First-principles data

Compound	Symmetry	Case	Method	Remark	Cell volume per atom [Å³/atom]	measured
Y₃TlZn₂	P-3m1	-	PET-OMAD-S (machine-learned potential)	-	23.4	-
cubic BaF₂	Fm-3m	[001] axis strained uniaxially by +2.4%	PET-OMat-S+D3(BJ) (machine-learned potential)	-	20.5	unstrained BaF2 (Fm-3m): volume 19.86 Å³/atom (diffraction)
ordered Cd₀.₅Hg₀.₅S	P3m1	at 2 GPa	Stillinger-Weber (force field)	-	24.3	-
Ga2PSb	P3m1	-	PET-OMAD-S (machine-learned potential)	-	24.1	-
antifluorite Li₂S	-	-	PBE+D3(BJ)	-	14.7	volume 15.62 Å³/atom (diffraction)
Mg2TiSiO6	R3	-	PET-OMAD-S (machine-learned potential)	-	9.5	-
Be	P63/mmc	-	PBE+D3	-	7.6	volume 8.11 Å³/atom (diffraction)
ordered AlP₀.₇₅As₀.₂₅	R3m	-	LDA	-	20.6	-
Li	Fm-3m	-	PBE	-	20.3	volume 21.35 Å³/atom (diffraction)
ordered ZnS₀.₅Se₀.₅	P-6m2	-	r2SCAN	-	17.7	-
Rb	Im-3m	+0.8% biaxial strain in the (001) plane	r2SCAN	doubtful: the k-mesh, or the interpolation on it, may be too coarse	95.0	unstrained Rb (Im-3m): volume 88.37 Å³/atom (77 K, diffraction)
rock-salt HfC	Fm-3m	-	LDA	-	12.0	-
GaAlN2	Pmc21	-	PBEsol	-	10.9	-
half-Heusler ScPtSb	-	-	PBEsol	-	21.0	-
Ba	I4/mmm	-	PET-MAD-S 1.6 (machine-learned potential)	-	63.0	Ba (Im-3m): volume 62.50 Å³/atom (5 K, diffraction)
rock-salt CaO	-	-	PBE	-	14.2	volume 13.92 Å³/atom (298 K, diffraction)
WGeC2	P-4m2	-	PBEsol	-	12.7	-
KLiTe	P4/nmm	-	LDA	-	27.6	volume 30.12 Å³/atom (diffraction)
cubic Nb₃Sn	-	-	PET-OMAD-S (machine-learned potential)	-	18.2	volume 18.49 Å³/atom (diffraction)
hexagonal Na₃Sb	-	-	PBE	-	29.9	volume 29.48 Å³/atom (diffraction)
zinc-blende BP	F-43m	at 20 GPa	PBE+D3	-	10.7	BP (F-43m) at ambient pressure: volume 11.77 Å³/atom (diffraction)
Sc2InN3	I4/mmm	-	SevenNet-l3i5+D3(BJ) (machine-learned potential)	-	11.7	-
PtCuAl	P3m1	-	LDA	-	13.6	-
PbH₂	P4₂/mnm	-	PBEsol	-	15.4	-
hcp Zn	-	-	r2SCAN	-	14.6	volume 15.21 Å³/atom (diffraction)
B1 ZrC	-	at 1.5 GPa	PBEsol	-	12.7	ZrC (Fm-3m) at ambient pressure: volume 12.98 Å³/atom (298 K, diffraction)
LaAuSn	P6₃mc	-	PET-OMat-S (machine-learned potential)	-	26.5	-
AlScIn₂N₄	I-4m2	-	MACE-MPA-0 (machine-learned potential)	-	11.6	-
Al3PAs2	P3m1	+1% biaxial strain in the (10-10) plane	PBEsol	-	22.4	-
fluorite CdF2	Fm-3m	at 9 GPa	PBEsol	-	12.2	CdF2 (Fm-3m) at ambient pressure: volume 13.03 Å³/atom (diffraction)
zinc-blende AlP	F-43m	at 3 GPa	PBEsol	-	19.8	-
ZnO	F-43m	-	PBE	-	12.3	ZnO (P63mc): volume 11.90 Å³/atom (293 K, diffraction)